DFT results

AlB5N3P3 (Cm), -2.4% (001) biaxial strain / PET-OMAD-S+D3(BJ) (machine-learned potential) / cell volume per atom 11.3 Å³ per atom
monoclinic Cu2S3Sn / WC / cell volume per atom 19.8 Å³ per atom; vs experiment: volume 20.06 Å³/atom (293 K, diffraction)
CdHgSe2 (Pmn21) / DFT-r2SCAN / cell volume per atom 29.3 Å³ per atom
AlGa2O6Sc (Cm) / MACE-MPA-0 (machine-learned potential) / cell volume per atom 10.7 Å³ per atom
CaHf2O6Sr (P4/mmm) / SevenNet-l3i5 (machine-learned potential) / cell volume per atom 14.0 Å³ per atom
CCrNNb (P3m1) / DFT-PBE / cell volume per atom 9.7 Å³ per atom
SrCaZr2O6 (I-42m) / MACE-MPA-0 (machine-learned potential) / cell volume per atom 14.0 Å³ per atom
As5Ga4In (R3m), uniaxially strained by +1.6% along [1-100] / PET-OMat-S (machine-learned potential) / cell volume per atom 25.2 Å³ per atom